GeSeS (P21/c) was studied in G0W0 with the Bethe-Salpeter equation (from r2SCAN) (remark: estimated for the indirect exciton, with the direct one at 2.97 eV), where its theoretical optical bandgap at the G0W0/BSE level equals 2.76 eV. Within G0W0 with the Bethe-Salpeter equation (from r2SCAN), C7H7N2SBr (C2/c) (remark: estimated for the indirect exciton, with the direct one at 4.32 eV) is found to have a theoretical optical bandgap at the G0W0/BSE level of 4.21 eV. BaGa2Se6Si (No. 1) was studied in G0W0 with the Wannier-Mott model (from r2SCAN) (remark: with the binding by the Wannier-Mott model), where its theoretical optical bandgap at the G0W0/BSE level equals 3.51 eV and its lowest zero-momentum exciton energy EX (G0W0/BSE) equals 3.53 eV. Experimentally, BaGa2Se6Si (alloy, R3) has a band gap of 2.88 eV. DyS2Tl (No. 166) was studied in G0W0 with the Wannier-Mott model (from r2SCAN) (remark: estimated for the indirect exciton, with the direct one at 3.65 eV, and with the binding by the Wannier-Mott model; 4f levels left out), where its theoretical optical bandgap at the G0W0/BSE level equals 2.48 eV. layered α-lithium metaaluminate was studied in G0W0 with the Bethe-Salpeter equation (from r2SCAN) (remark: estimated for the indirect exciton, with the direct one at 9.45 eV), where its theoretical optical bandgap at the G0W0/BSE level equals 9.34 eV. Within G0W0 with the Bethe-Salpeter equation (from r2SCAN), Cd2MoO8W (No. 82) is found to have a theoretical optical bandgap at the G0W0/BSE level of 3.76 eV, a lowest zero-momentum exciton energy EX (G0W0/BSE) of 3.81 eV and a theoretical binding energy of the exciton associated with the optical gap of 0.77 eV.